First-principles data

ScTeBr (space group Pmmn) by r2SCAN+D4 => electron density-of-states effective mass 2.55 m₀, closest approach in energy of the next band to the lowest conduction band in the vicinity of the CBM 0.00 eV, minimum directional electron effective mass 1.07 m₀, electron effective mass in the heaviest direction 2.55 m₀, energy separation to the next conduction band at the CBM 0.00 eV, m*_DOS,h 1.04 m₀
BaGe4 (space group I4/mmm) by r²SCAN => net magnetization 0.0 μ_B/atom
BiLi2SeBr3 (space group R3m) by optB86b-vdW => calculated minimum direct band gap 1.47 eV
AlGa2Mg2 (space group P4/mbm), wavelength: 250, thickness: 10 by GGA-PBEsol => b* 1, metric chroma (C*) 3, solar absorptance of a flat surface 21 %, visible light transmittance of a film 10 nm thick 11 %, width of the hyperbolic energy window 0.00 eV, reflectance difference between polarizations at 250 nm 14 points
LuCuSeS (space group P21/m) by HSE => calculated band gap 2.3 eV
CdCN2 (space group P6_3/mmc) by HSE => calculated minimum direct band gap 3.39 eV
LuRh3Be2 (space group P6/mmm) by r²SCAN => net magnetization 0.0 μ_B/atom
AlScSi (space group Cmcm) by r²SCAN => theoretical density 3.22 g/cm3, energy above the lowest-energy combination of other phases 11 meV per atom, E_coh 4.71 eV/atom, electronic DOS g(E_F) 0.30 per eV per atom
Ca2GaSn (space group Amm2) by PBEsol with the coupling to phonons => Sommerfeld coefficient 3.50 mJ/(mol K²)
Pt2Tc2B (space group P3m1) by r2SCANh => ΔH_f -0.2 eV/atom
Ga2Se3 (space group R-3m) by r2SCAN+rVV10 => net magnetization 0.0 μ_B/atom
VScB4 (space group Immm) by GGA-PBEsol => square-wire resistivity ρ (w = 8 nm, T = 300 K) 33.2 uOhm cm
PdBa2SiC6 (space group P-6m2) by r²SCAN => solar absorptance of a flat surface 44 %, localized surface plasmon resonance quality factor −ε_1/ε_2 at 633 nm 1.02, optical reflectance for 633 nm light 55 %, visible light transmittance of a film 10 nm thick 61 %, reflectance difference between polarizations at 633 nm 51 points
Li2CaGeO4 (space group Pmn21) by r²SCAN => maximum thickness-mode coupling k_t² for longitudinal bulk acoustic waves 8.8 %, maximum longitudinal piezoelectric strain coefficient 13.7 pC/N, maximum longitudinal piezoelectric constant e_33 1.07 C/m², maximum effective transverse piezoelectric coefficient e31,f 1.57 C/m², maximum longitudinal piezoelectric voltage coefficient 127.7 mV m/N, largest ratio of the squared effective piezoelectric coefficient e31,f to the absolute permittivity 27.2 GPa
o'-P2O5 by r²SCAN (remark: without LO-TO splitting) => highest-frequency Γ mode without LO–TO splitting 1402 cm^-1
Cs2SnO6H6 (space group R-3) by HSE => calculated band gap 5.6 eV
Mo2AlRbO8 (space group P-3m1) by HSE => calculated band gap 5.6 eV
Al4Sb2O9 (space group R-3) by r²SCAN => theoretical density 4.34 g/cm3, energy above the lowest-energy combination of other phases 18 meV per atom, E_coh 5.67 eV/atom
Ni2Pt3ZnH2 (space group P4/mmm) by GGA-PBE => ΔH_f -0.1 eV/atom
LiF2 (space group C2/m) by r2SCAN+rVV10 => low-frequency dielectric constant 7
PtB (space group P6_3/mmc) by time-dependent LDA => main EELS peak energy (TDDFT) 29.5 eV
soda niter (NaNO3) by r²SCAN (remark: without LO-TO splitting) => highest-frequency Γ mode without LO–TO splitting 1409 cm^-1; vs experiment: NaNO3 (R-3c): highest zone-centre phonon 1384 cm⁻¹ (powder, film, micro-Raman)
TiS2 (space group P-3m1), gap: HSE06, wavelength: 589, thickness: 500 by r2SCAN with independent particles and HSE06's gap, where absorption reaches 1 per μm (remark: by direct transitions alone, 0.36 eV above the indirect gap) => photon energy at which the absorption coefficient reaches 1 μm⁻¹ 1.20 eV
ThSbTe (space group P4/nmm) by r2SCAN+rVV10 => theoretical density 8.95 g/cm3, energy above the lowest-energy combination of other phases -50 meV per atom, E_coh 5.11 eV/atom, electronic DOS g(E_F) 0.43 per eV per atom
HfSrSeS2 (space group Pnma) by G0W0@r2SCAN => calculated difference between the direct and fundamental G0W0 band gaps without excitonic effects 0.00 eV
In2AgTe3I (space group Cm) by r2SCAN+rVV10 => net magnetization 0.0 μ_B/atom
Ba2ZnCl6 (space group P-62m) by r2SCAN+rVV10 => ΔH_f -2.4 eV/atom
Hg8Sb3O4F15 (space group P-1) by r2SCAN with independent particles and HSE06's gap, at long wavelengths => static birefringence Δn (IPA) 0.323, long-wavelength refractive index (IPA) 1.86
CoO2H (space group R3m) by r2SCAN+rVV10 => V/N 8 Å^3/atom; vs experiment: CoO2H (P63/mmc): volume 7.77 Å³/atom (diffraction)
ZnLa3 (space group Pm-3m) by r²SCAN => V/N 30 Å^3/atom
InBaTlF6 (space group F-43m) by HSE => calculated band gap 6.2 eV
Ti2BiAgO6 (space group Cm) by r²SCAN => net magnetization 0.0 μ_B/atom